Computed values

According to PBEsol, Bi2O2Se in I4/mmm, no. 139 (uniaxial strain ε = +1.5% along [001]) (remark: doubtful) has a κ_L (⊥ c, 300 K) of 3.128 W/mK. As measured, unstrained Bi2O2Se (I4/mmm) has a thermal conductivity of 1.74 W/(m K) (single crystal, in the basal plane, 300 K, frequency-domain thermoreflectance). According to PBEsol, NiAs-type BaO in P6_3/mmc, no. 194 has a κ_L (⊥ c, 300 K) of 3.935 W/mK. Experimentally, BaO (Fm-3m) has a thermal conductivity of 3 W/(m K) (300 K, experimental value quoted from Landolt-Börnstein). At the r2SCAN level, CdCN2 in R-3m, no. 166 (remark: doubtful: two programs disagree under PBEsol) shows a κ_L (⊥ c, 300 K) of 6.263 W/mK and a κ_L,c(300 K) of 9.655 W/mK. According to PBEsol, Cd5HgSe3Te3 in P3m1, no. 156 (remark: doubtful) has a κ_L (⊥ c, 300 K) of 2.007 W/mK. According to PBEsol, MgAg2SnS4 in I-42m, no. 121 (remark: doubtful) has a κ_L (⊥ c, 300 K) of 1.273 W/mK and a κ_l,avg (300 K, no isotope scattering) of 1.181 W/mK. At the PBEsol level, ordered CdSe0.5S0.5 in P-4m2, no. 115 ((2,2) superlattice) shows a κ_L (⊥ c, 300 K) of 7.970 W/mK. At the PBEsol level, Hg4S2SeTe in I-42m, no. 121 (remark: doubtful: two programs disagree under PBEsol) shows a κ_L (⊥ c, 300 K) of 0.565 W/mK. According to PBEsol, TiGeO4 in I-4m2 (1 + 1 superlattice) has a κ_L (⊥ c, 300 K) of 22.57 W/mK. According to r2SCAN, CdHg3Se4 in I-42m (remark: doubtful) has a κ_L (⊥ c, 300 K) of 0.571 W/mK. According to PBEsol, ordered Sc0.625In0.375N in R-3m, no. 166 (remark: doubtful) has a κ_L (⊥ c, 300 K) of 11.33 W/mK. According to r2SCAN, HfS2 in I4/m, no. 87 (remark: doubtful) has a κ_L (⊥ c, 300 K) of 2.647 W/mK. At the PBEsol level, AgCuHgGeSe4 in I-4 (remark: doubtful) shows a κ_L (⊥ c, 300 K) of 1.033 W/mK. At the r2SCAN level, rhombohedral LaAlO3 in R-3c (+2.4% biaxial strain in the (10-10) plane) (remark: doubtful: a label or description may not fit the structure that was computed) shows a κ_L (⊥ c, 300 K) of 8.617 W/mK and a κ_L,c(300 K) of 8.748 W/mK. When unstrained LaAlO3 (R-3c) is measured, the thermal conductivity is 9 W/(m K) (295 K) and the thermal conductivity is 11.5 W/(m K) (295 K, dc heated bar).